Calculated properties

Formula	Space group	Case	observed	Functional	Volume [Å³ per atom]
3R-WS$_{2}$	R3m	-	volume = 17.74 Å³/atom (diffraction)	LDA	17.2
ordered Ga$_{0.5}$Al$_{1.5}$O$_{3}$	R3	+0.75% biaxial strain in the (11-20) plane	-	GGA-PBEsol	8.9
cubic Rb3Bi	Fm-3m	+0.75% uniaxial strain along [111]	-	GGA-PBE	48.1
LiMgAgSn	F$\bar{4}$3m	-	-	GGA-PBEsol	18.3
CoPdB	Ima2	-	-	GGA-PBEsol	10.0
YTaO$_{4}$	Pmn2$_{1}$	-	YTaO4 (P2/c): volume = 12.21 Å³/atom (diffraction)	r²SCAN	21.9
SnSi2O6	C2	-	-	rigid-ion Morse (force field)	14.8
RhCo$_{4}$Ni$_{2}$	R3m	+1.5% biaxial strain in the (0001) plane	-	PET-OMat-S (machine-learned potential)	11.7
MoSi$_{2}$C$_{3}$	P3m1	-	-	rVV10	11.5
TaMoN$_{2}$	P$\bar{6}$m2	-	-	CHGNet 0.3.0 (machine-learned potential)	10.6
HfZr$_{2}$SnS$_{8}$	C2/m	-	-	GGA-PBE	24.1
InAlN2	Pna21	-	-	r²SCAN	12.7
Ga$_{2}$AlN$_{2}$P	P3m1	+1.5% biaxial strain in the (0001) plane	-	r²SCAN	14.0
InNbO$_{2}$S$_{2}$	P2$_{1}$	-1.6% biaxial strain in the (001) plane	-	GGA-PBEsol	15.4
ScAlB$_{2}$N$_{4}$	R3m	-	-	PET-OMAD-S (machine-learned potential)	8.9
Rb2KVF6	Fm-3m	-1.2% uniaxial strain along [111]	unstrained Rb2KVF6 (Fm-3m): volume = 17.36 Å³/atom (diffraction)	GGA-PBEsol	17.3
ordered Sn$_{0.3}$Si$_{0.7}$	R3m	-2.4% biaxial strain in the (0001) plane	-	r²SCAN	23.4
Ba$_{2}$YInSe$_{5}$	Cmc2$_{1}$	+1% biaxial strain in the (001) plane	unstrained Ba2YInSe5 (Cmc21): volume = 29.37 Å³/atom (153 K, diffraction)	r²SCAN	30.7
ordered In$_{0.5}$Ga$_{0.5}$Sb	P3m1	-	-	PET-OMAD-S (machine-learned potential)	31.5
ZrGeSi2O8	C2	-	-	revPBE	18.9
RhSn	P6$_{3}$/mmc	-	RhSn (P213): volume = 16.90 Å³/atom (diffraction)	r²SCAN	19.0
Ga3InBi4	Cm	-	-	GGA-PBE	35.1
Pb$_{4}$SiC$_{3}$	P3m1	-	-	LDA	19.0
Y$_{6}$ScInN$_{8}$	C2/m	-1% biaxial strain in the (001) plane	-	PET-OMat-S (machine-learned potential)	13.9
AgCuAl2	Cm	-	-	GGA-PBE	15.4
HfZrO4	P21/c	-	-	LDA	12.3
Si7C3	R3m	-1.5% biaxial strain in the (0001) plane	-	BLYP	14.4
Ti	Im-3m	-	volume = 17.68 Å³/atom (298 K, diffraction)	GGA-PBE	17.2
body-centered cubic Na	-	-	volume = 37.71 Å³/atom (5 K, diffraction)	r²SCAN	37.8
ordered Sr$_{0.5}$Ca$_{0.5}$O	R$\bar{3}$m	-	-	GGA-PBE	16.1
Sn$_{2}$Pb$_{2}$Se$_{3}$Te	P4/mmm	-	-	PET-OMAD-S (machine-learned potential)	28.8
HfTaSi	Pnma	-	-	GGA-PBEsol	17.2